BLYP predicts that Ba3InO [Pm-3m] (+2% biaxial strain in the (001) plane) has an electronic density of states near the Fermi level (within about 0.2 eV) of 0.963 states/eV per atom, an E(ε) − E(0) of 3.143 meV per atom and an average of the two in-plane principal stresses (tension taken as positive) of 0.705 GPa.

Experimentally, Ru2Si3 (P-4c2) has a volume of 13.47 Å³/atom (diffraction). DFT (r2SCAN) gives Ru2Si3 [I4/mmm] an average volume per atom of 13 Å³/atom.

hybrid DFT (HSE06) predicts that BeCdHgSe3 [P3m1] (on the lattice of BeCdHgS3) has a calculated band gap Eg of 1.5 eV.

PBEsol+SOC gives Mn3Mo [Immm] ((001) biaxial strain, ε = -2.4%) a magnetization M of 0.8 μB per atom.

DFT (r2SCAN) gives Ti2NbMg [P4/mmm] a formation enthalpy of 0.1 eV/atom.

optB88-vdW predicts that vulcanite CuTe [Pmmn] has an average electron speed at the Fermi level of 6.298 10⁵ m/s.

DFT-PBEsol gives ScZrP2 [P4/mmm] (remark: without LO-TO splitting) a highest phonon wavenumber at q = 0 (without LO–TO splitting) of 349 cm-1.

PET-OMAD-S (machine-learned potential) predicts that CdGa3 [P4/mmm] has a B0 of 50 GPa.

r²SCAN+SOC predicts that TiAu2Al [P63/mmc] has a formation enthalpy of -0.5 eV/atom.

hybrid DFT (HSE06) predicts that ordered Ga0.5Al0.5N [R3m] has an average volume per atom of 11 Å³/atom.

PET-OMat-S (machine-learned potential) gives ScNiCu [Cmcm] a B0 of 113 GPa.

DFT-PBEsol predicts that anticotunnite lithia (under uniaxial strain of +1% in the [010] direction, other dimensions fixed) has an E(ε) − E(0) of 0.373 meV per atom and a σ (uniaxial, tension positive) of 1.556 GPa.

DFT (r2SCAN) predicts that Ti2V3Mn [R-3m] has a lowest optical phonon frequency at Γ (imaginary shown as negative) of 167.3 cm-1.

PET-OMAD-S (machine-learned potential) predicts that Ti2WAl3 [Cmmm] (remark: without LO-TO splitting) has a highest phonon wavenumber at q = 0 (without LO–TO splitting) of 335 cm-1.

DFT (LDA) predicts that Y2ZnIn [Fm-3m] ((110) biaxial strain, ε = +1.5%) has an electronic density of states near the Fermi level (within about 0.2 eV) of 0.780 states/eV per atom, an average electron speed at the Fermi level of 3.081 10⁵ m/s, an E(ε) − E(0) of 4.652 meV per atom and an average of the two in-plane principal stresses (tension taken as positive) of 2.076 GPa.

DFT-PBEsol predicts that RuPd5 [P-62m] (+3% [11-20] uniaxial strain) has an electronic density of states near the Fermi level (within about 0.2 eV) of 1.888 states/eV per atom, an E(ε) − E(0) of 7.796 meV per atom and a σ (uniaxial, tension positive) of 5.603 GPa.

DFT-PBEsol gives RuRhPtAl3 [Amm2] ((001) biaxial strain, ε = +3%) an electronic density of states near the Fermi level (within about 0.2 eV) of 0.243 states/eV per atom, an E(ε) − E(0) of 25.46 meV per atom and an average of the two in-plane principal stresses (tension taken as positive) of 9.483 GPa.

DFT (r2SCAN) predicts that Co4Pd5 [I4/mmm] has an average volume per atom of 13 Å³/atom.

vdW-DF3-opt2 gives YAu2Si2 [I4/mmm] an average volume per atom of 18 Å³/atom.

DFT-PBEsol predicts that CaYSbS [R3m] has a formation enthalpy of -1.6 eV/atom.

hybrid DFT (HSE06) predicts that ordered Cd0.5Zn0.5Se [I-42d] has a formation enthalpy of -0.8 eV/atom.

hybrid DFT (HSE06) gives YZrF6 [Fm-3m] (+0.5% uniaxial strain along [110]) an electronic density of states near the Fermi level (within about 0.2 eV) of 0.511 states/eV per atom, an E(ε) − E(0) of -10.42 meV per atom and a σ (uniaxial, tension positive) of -0.176 GPa.

WC gives germanium carbide (GeC) [R-3m] ((10-10) biaxial strain, ε = +1.5%) an average volume per atom of 13 Å³/atom.

DFT-PBEsol gives CaMg2H6 [P4/mmm] (+2.4% biaxial strain in the (110) plane) a lowest optical phonon frequency at Γ (imaginary shown as negative) of 120.7 cm-1, an orientationally averaged electronic relative permittivity εr,∞ of 4.032 and a zero-frequency electronic refractive index (directional average) of 2.008.